First-principles data

PBEsol predicts that intermetallic WFe3Ni4 (space group I4/mmm, tetragonal) (under 8 GPa pressure) has a volume of 10.8 Å³/atom. r²SCAN gives the gallium yttrium nitride Ga4Y3N7 (space group R3m, rhombohedral) a volume of 14.2 Å³/atom. PBEsol gives the europium palladium silicide EuPd2Si2 (space group P4/nmm, tetragonal) a volume of 17.4 Å³/atom. LDA predicts that the strontium calcium ruthenium oxide Sr2CaRuO6 (space group I4/m, tetragonal) (under biaxial strain of -1.6% in the (001) plane) has a volume of 12.6 Å³/atom. SevenNet-l3i5 (machine-learned potential) predicts that Fe2Pd9Bi (space group I4/mmm) (I4/mmm order with 67% unlike pairs) (remark: not the ground state) has a volume of 15.7 Å³/atom. In experiments on unstrained CuGaS2 (I-42d), the volume is 18.75 Å³/atom (diffraction). PBEsol predicts that chalcopyrite copper gallium sulfide (under uniaxial strain of -3% in the [110] direction) has a volume of 18.4 Å³/atom. SevenNet-l3i5 (machine-learned potential) gives WRu2Co (space group Pmm2) a volume of 13.7 Å³/atom. PBEsol predicts that CrZr2NbN4 (space group I-4m2) (spins alternating (110) planes) has a volume of 10.8 Å³/atom. SevenNet-0+D3(BJ) (machine-learned potential) gives WMo3S6Se2 (space group Imm2, orthorhombic) a volume of 17.9 Å³/atom. In experiments on Ti6O (P-31m), the volume is 15.43 Å³/atom (diffraction). PET-MAD-S 1.6 (machine-learned potential) gives the titanium oxide Ti6O (space group P-31m, trigonal) a volume of 15.4 Å³/atom. PBEsol predicts that KHSe (space group P2_1/m, monoclinic) has a volume of 24.6 Å³/atom. rev-vdW-DF2 gives the hafnium platinum selenide Hf3PtSe8 (space group P1, triclinic) (under biaxial strain of -2% in the (001) plane) a volume of 23.4 Å³/atom.